Calculated properties

IrZnIn2 in P63/mmc, no. 194, (0001) slab, 8.6 Å film / HSE06 hybrid DFT (remark: doubtful: it includes the strain energy of another functional's geometry) / surface energy σ: 1.04 J/m^2
K2CdGeSe4 in I-42m, no. 121, (001) slab, 10.2 Å film / HSE06 hybrid DFT / surface energy σ: 0.70 J/m^2
HfPd2P2 in P-3m1 / MVS / DOS within ~0.4 eV of E_F: 0.555 states/eV per atom
scheelite-type LuVO4 / PBEsol+U / computed largest spacing between adjacent energy levels near the Fermi level: 2.800 eV / computed ε(lowest unoccupied) − ε(highest occupied): 2.800 eV [experiment: LuVO4 (I41/amd): optical gap 3.76 eV (at an unstated temperature, by optical absorption, on a single crystal)]
LaO2 in C2/m, no. 12, (010) slab, 4.1 Å film / MVS / IP: 4.22 eV
InGa2As2Sb in Cm, no. 8, neutral In vacancy defect, 36-atom cell, from the pure elements / HSE06 hybrid DFT (remark: doubtful: it includes the strain energy of another functional's geometry) / defect formation energy: 3.92 eV
Au2Ag3In2 in C2/m, no. 12, (001) slab, 13.1 Å film / OFR2 / work function Φ: 4.12 eV
VPd in P4/nmm, no. 129, (001) slab, 11.9 Å film / r2SCAN meta-GGA / mean nearest-neighbor separation: 2.583 Å / slab thickness d between the centres of the outermost atoms: 10.37 Å / closest atom–atom distance: 2.571 Å
MgMoRh2 in P4/mmm, no. 123 / r2SCAN meta-GGA / DOS within ~0.4 eV of E_F: 0.627 states/eV per atom
Bi2In2GaSbSe9 in Cm, no. 8 / r2SCAN+D3(BJ) (remark: doubtful: the cell and its end members may not have kept one structure) / enthalpy of mixing ΔH_mix from the C2/m end members Bi2In2Sb2Se9 and Bi2In2Ga2Se9: 0.086 meV per atom
NiAs-type MgTe in P63/mmc, no. 194, (11-20) slab, 12.5 Å film / revTPSS / electron affinity (EA): 3.94 eV
MgIr4, (110) film, about 13 Å thick ({210} on the underlying cubic axes) / HSE06 hybrid DFT / computed VBM–CBM gap: 0.00 eV
HfTiNi2 in R-3m, (11-20) surface, 4.1 Å film / MGGAC / work function Φ: 3.79 eV
GeCu2O4 in C2/c, no. 15, Zn incorporated on the Ge sublattice, 1 in 4 / DFT-LDA (remark: doubtful: it includes the strain energy of another functional's geometry) / energy of substitution: 1.38 eV
Fe5AgGe2 in P-4m2, no. 115, middle pair / r2SCAN meta-GGA (remark: doubtful) / pair binding energy (negative = bound): -0.047 eV
LaY2B6 in R-3m, no. 166 / PET-OMat-S (machine-learned potential) / G_VRH: 101.0 GPa / Hill-averaged Young's modulus: 241.9 GPa / largest normal-mode wavenumber at the simulation cell's Brillouin-zone center: 638.4 cm-1 / enthalpy of mixing ΔH_mix from the P6/mmm end members YB2 and LaB2: 47.28 meV per atom / Poisson's ratio ν_H in the Hill approximation: 0.198 / isotropic aggregate V_P: 6.976 km/s
CaMgP2Se6 in R3, no. 146, 2D sheet, 4 layers / r2SCAN+rVV10 / cleaving energy: 0.25 J/m^2
SnWO5 in C2, Al substituting for Sn, 1 in 4 / DFT (PBEsol) / total magnetization of the cell: 1 μ_B / largest local magnetic moment (spin contribution): 0.361 μ_B
Sr2SnO4 in P42/ncm, no. 138, Ag incorporated on the Sr sublattice, 1 in 8 / MACE-MPA-0 (machine-learned potential) / energy of substitution: 6.28 eV
NaFeS2O8 in C2/m, no. 12, Ru incorporated on the Fe sublattice, 1 in 4 / HSE06 hybrid DFT (remark: not the ground state; doubtful) / computed largest spacing between adjacent energy levels near the Fermi level: 1.480 eV / computed ε(lowest unoccupied) − ε(highest occupied): 1.480 eV / total magnetization of the cell: 4 μ_B / largest local magnetic moment (spin contribution): 4.290 μ_B
Ca3CrN3 in Cmcm, (001) surface, 10.0 Å film / HSE06 hybrid DFT / computed VBM–CBM gap: 1.22 eV
MnTe in I-4m2, no. 119, Bi incorporated on the Te sublattice, 1 in 16 / vdW-DF-C09 (remark: doubtful: it includes the strain energy of another functional's geometry) / energy of substitution: 2.10 eV
RbAgO2 in C2/c, no. 15 / MACE-MPA-0+D3(BJ) (machine-learned potential) (remark: doubtful: it relaxed to a cell whose proportions differ from the given one's by over 8%) / mean atomic volume: 21.6 Å3/atom
Ta3Mo2 in I4/mmm, no. 139, (110) slab, 9.1 Å film / HSE06 hybrid DFT / DOS within ~0.2 eV of E_F: 0.614 states/eV per atom
ordered Hg0.4Zn0.6Se in Imm2, no. 44 / DFT (PBEsol) / heat of formation: -0.47 eV atom⁻¹
YGaAl2N4 in Pm, neutral N vacancy (next to 3 Al), 32-atom cell, from the pure elements / MACE-MPA-0 (machine-learned potential) / defect formation energy: 4.41 eV
CaPt2In in P63/mmc, no. 194, (10-10) slab, 11.8 Å film / HSE06 hybrid DFT / work function Φ: 3.72 eV
wurtzite CdSe, Fe incorporated on the Cd sublattice, 1 in 18 / DFT (PBEsol) (remark: doubtful: the moment doesn't fit the electron count, so bands are partly filled on this k-mesh) / computed largest spacing between adjacent energy levels near the Fermi level: 0.465 eV / computed ε(lowest unoccupied) − ε(highest occupied): 0.000 eV [experiment: undoped CdSe (hexagonal, P63mc): band gap 1.7 eV]
HfTaGaC in P-3m1 / SevenNet-0 (machine-learned potential) / lowest zone-center optical phonon frequency (negative if imaginary): 38.98 cm-1
KLi2LuSb2 in P-3m1, Na substituting for Li, 1 in 18 / DFT (PBEsol) / energy of substitution: 0.52 eV
CaCu2Si in P63/mmc, no. 194, Ag incorporated on the Cu sublattice, 1 in 16 / r2SCAN+D3(BJ) / energy of substitution: 0.54 eV
PtV2Te6, neutral Pt-on-vanadium antisite in a sheet, 27-atom cell, from the pure elements / HSE06 hybrid DFT (remark: doubtful: it includes the strain energy of another functional's geometry) / defect formation energy: 0.17 eV